Simulation summary

Task: estimate the HSE06 result for CdInPS in R3m, #160.
Answer: theoretical band gap 1.4 eV

Task: estimate the r2SCAN result for NbMo2Ru in Ama2.
Answer: theoretical band gap 0.0 eV

Task: estimate the TASK result for hexagonal diamond Sn in P6_3/mmc, #194.
Answer: theoretical band gap 0.0 eV
As measured, Sn (α (gray tin)) has a band gap of 0.0 eV.

Task: estimate the SCAN result for ordered Mg0.25Cd0.75Se in P-43m, #215.
Answer: theoretical band gap 1.5 eV

Task: estimate the HSE06 result for HfZrO4 in Cmmm.
Answer: theoretical band gap 5.3 eV

Q: What does LDA give for ordered Mg0.5Cd0.5Se in P-4m2, #115 ((100) biaxial strain, ε∥ = +1.5%, ε⊥ = 0)?
A: The theoretical band gap is 1.2 eV.

Task: estimate the HSE06 result for SnSe in P21/m.
Answer: theoretical band gap 0.6 eV
Measurements on SnSe (orthorhombic, Pnma) find a band gap of 0.9 eV.

Task: estimate the HSE03 result for Ca3AlO in Pm-3m, #221.
Answer: theoretical band gap 0.0 eV

Q: What does GW (G₀W₀@r2SCAN) give for TlInSeCl6 in I-4, #82 (-2.4% strain along the [001] axis, no transverse cell relaxation)?
A: The theoretical band gap is 3.6 eV.

Task: estimate the r2SCAN+SOC result for BaPtZnGe2 in I-4m2, #119.
Answer: theoretical band gap 0.0 eV

Task: estimate the HSEsol result for W2IrRh in P4/mmm, #123.
Answer: theoretical band gap 0.0 eV

Task: estimate the r2SCAN+rVV10 result for SrY2O4 in Cmcm, #63 (fixed SrSc2O4 cell).
Answer: theoretical band gap 3.5 eV
In the lab, unstrained SrY2O4 (Pnma) shows a band gap of 6.1 eV (vacuum-ultraviolet reflectance).

Task: estimate the r2SCAN result for Zr5RuAl4 in P4/mmm.
Answer: theoretical band gap 0.0 eV

Task: estimate the HSE06 result for Hf4NiAl in I422, #97.
Answer: theoretical band gap 0.0 eV

Q: What does HISS give for BeZn2S3 in P3m1, #156 (at 1 gigapascals)?
A: The theoretical band gap is 4.4 eV.

Q: What does LDA give for GeAlSbSe in P3m1, #156?
A: The theoretical band gap is 0.3 eV.